First-principles data

Task: estimate the r2SCAN result for Hf2CoP [No. 11].
Answer: density 11.57 g/cm³, energy above competing phases 22 meV/atom, cohesive energy 6.13 eV/atom and states at Fermi level 0.60 per eV per atom

Q: What does r2SCAN give for the (100) surface of Pd4AlSb [Pnma]?
A: The surface energy is 1.3 J/m2.

Task: estimate the r2SCAN result for Ca3Os4Si4 [I-43m].
Answer: theoretical band gap 0.0 eV

Q: What does r2SCAN give for ZrSn4O10 [No. 2]?
A: The bulk modulus is 208 GPa.

Q: What does r²SCAN+rVV10 give for (NO2)AsF6 [No. 2]?
A: The theoretical least direct gap is 4.18 eV.

Task: estimate the HSE06 result for CsPaO3 [No. 221].
Answer: theoretical least direct gap 4.93 eV and theoretical band gap with spin-orbit coupling 4.04 eV

Q: What does r2SCAN give for Ni6Pt5 [No. 1]?
A: The bulk modulus is 216 GPa.

Q: What does r2SCAN give for LuVO4 [No. 63]?
A: The density is 5.61 g/cm³, the energy above competing phases is 77 meV/atom and the cohesive energy is 6.56 eV/atom.
Experiment gives LuVO4 (zircon type, I41/amd) a density of 6.23 g/cm³.

Q: What does r²SCAN+D4 give for a NbPtMoS7(100) slab [No. 12]?
A: The work function is 5.2 eV.

Q: What does r2SCAN give for ScMg3Au2 [No. 26]?
A: The formation energy is -0.6 eV/atom.

Task: estimate the PBEsol result for ZrTi7N8 [No. 225].
Answer: density 5.80 g/cm³, energy above competing phases 31 meV/atom and states at Fermi level 0.42 per eV per atom

Q: What does r2SCAN give for a neutral Zn vacancy (V_Zn) in Na2Ag2Zn15 [No. 166]?
A: The change of the net moment by a vacancy is 0.00 μB.

Q: What does r2SCAN give for Nb2NiGe2 [No. 12]?
A: The formation energy is -0.5 eV/atom.

Task: estimate the r2SCAN result for Ti3GeN [Pm-3m].
Answer: shear modulus 58 GPa and Young's modulus 156 GPa

Task: estimate the G0W0 with spin-orbit coupling result for MgZrO3 [R3c].
Answer: theoretical band gap 7.2 eV

Q: What does r2SCAN give for ScAu2Al [Fm-3m]?
A: The bulk modulus is 129 GPa.

Task: estimate the r²SCAN+rVV10 result for a Pb(111) slab [No. 225].
Answer: work function 3.6 eV
Experimentally, the (111) surface of Pb (Fm-3m) has a work function of 4.05 eV (single crystal, (111) face, angle-resolved photoemission).

Q: What does r2SCAN give for ScPtCu2 [No. 139]?
A: The bulk modulus is 152 GPa.

Task: estimate the r2SCAN result for LuBiO2 [No. 166].
Answer: density 9.86 g/cm³, energy above competing phases 114 meV/atom, cohesive energy 5.64 eV/atom and states at Fermi level 0.11 per eV per atom

Q: What does r²SCAN+rVV10 give for InAsTe3 [Pnma]?
A: The theoretical band gap is 0.3 eV.

Q: What does r2SCAN give for Yb [No. 225]?
A: The volume is 35 Å³/atom.
Measurements on it find a volume of 41.28 Å³/atom (diffraction).

Task: estimate the r2SCAN result for a Pr2O2Te(102) slab [No. 139].
Answer: surface energy 0.8 J/m2

Task: estimate the r²SCAN+rVV10 result for the (001) surface of Sb3Te2Se2 [C2/m].
Answer: surface energy 0.3 J/m2

Task: estimate the r²SCAN+rVV10 result for a kesterite Cu2ZnGeTe4(121) slab.
Answer: surface energy 0.6 J/m2

Q: What does r2SCAN give for a Ca3As2(01-12) slab [No. 167]?
A: The surface energy is 0.6 J/m2.

Task: estimate the r2SCAN result for a Pd5Se4(10-2) slab [No. 14].
Answer: surface energy 0.6 J/m2

Q: What does the study of doping limits (r²SCAN, against HSE06's band edges) give for InAlO3 [P63/mmc]?
A: The n-type doping limit below the conduction-band bottom is -0.65 eV, the p-type doping limit above the valence-band top is 0.77 eV and the lower doping limit is -0.65 eV.

Q: What does r²SCAN+rVV10 give for CaLa2Te4 [No. 122]?
A: The density is 6.13 g/cm³, the energy above competing phases is 19 meV/atom and the cohesive energy is 4.83 eV/atom.

Q: What does HSE06 give for Na5YO4 [Immm]?
A: The theoretical least direct gap is 3.54 eV.

Task: estimate the r²SCAN+rVV10, without spin-orbit coupling, over all directions result for LiGeSbSe3 [No. 14].
Answer: electron effective mass 0.40 m_e

Q: What does r2SCAN give for Sr3CaSi2O8 [No. 15]?
A: The magnetic moment is 0.0 μB/atom.

Q: What does r2SCAN give for a PdCuH(101) slab [No. 129]?
A: The adsorption energy of whole H2 in r2SCAN is -0.15 eV.